DFT results

monoclinic PtPdSe₄ in P2₁/c, +1% biaxial strain in the (001) plane | rev-vdW-DF2 | unit-cell edge length a: 5.846 angstrom | b-axis length: 5.983 angstrom | c-axis length: 7.597 angstrom | mass per unit volume: 7.717 g/cm³ | ⟨d_NN⟩: 2.456 angstrom | shortest Se–X distance (X in the first shell): 2.446 angstrom
altaite (lead telluride), -1% biaxial strain in the (110) plane | MACE-MPA-0 (machine-learned potential) | V/N: 34.9 Å³ per atom [expt.: unstrained PbTe (Fm-3m): volume 33.60 Å³/atom (diffraction)]